First-principles data

## rhombohedral Cd2SeTe (space group R3m)
PBE results
remark: doubtful: the gap is so narrow that the bands may be crossed or inverted
computed electronic band gap: 0.1 eV

## YGaAl2N4 (space group P-42m), on the lattice of ScGaAl2N4
r2SCAN results
computed electronic band gap: 2.7 eV

## CdSnO2 (space group P21/m)
LDA results
volume: 16 Å^3/atom

## rocksalt barium sulfide
LDA results
remark: without LO-TO splitting
highest Γ-point phonon frequency: 153 cm^-1
experiment: highest zone-centre phonon 150 cm⁻¹ (infrared reflection TO mode)

## NaBaVO4 (space group P3m1)
r2SCAN results
total magnetic moment per atom: 0.0 Bohr magnetons per atom

## δ′-niobium nitride
SevenNet-l3i5 (machine-learned potential) results
volume: 11 Å^3/atom
experiment: volume 10.55 Å³/atom (diffraction)

## tetragonal HgZnTe2 (space group P-4m2), +1.5% biaxial strain in the (110) plane
PET-OMat-S (machine-learned potential) results
E_strained − E_unstrained: 2.083 meV/atom
average in-plane stress (σxx + σyy)/2 (tensile > 0): 0.659 GPa

## trigonal GaAl2B3N6 (space group P3m1)
LAK results
volume: 8 Å^3/atom

## trigonal InGaP2 (space group P3m1), +4.5% biaxial strain in the (0001) plane
PBE results
lattice strain Δd/d0 of the (0001) planes: -1.771 %

## rhombohedral Na2VNO6 (space group R32)
PET-MAD-S 1.6 (machine-learned potential) results
remark: without LO-TO splitting
highest Γ-point phonon frequency: 1331 cm^-1

## orthorhombic ZnHgSeTe (space group Pmm2), -1% biaxial strain in the (100) plane
PBE results
lattice parameter a: 4.391 Å
lattice parameter b: 4.362 Å
unit cell dimension c: 6.184 Å
volumetric mass density: 6.625 g/cm^3
nearest-neighbor distance averaged over all atoms: 2.612 Å
d_min(Se–first shell): 2.542 Å

## cubic barium titanate
r2SCAN+rVV10 results
computed electronic band gap: 2.1 eV
experiment: band gap 3.41 eV (thermal gap from high-temperature equilibrium conductivity (above 600 C), conductivity minimum vs PO2)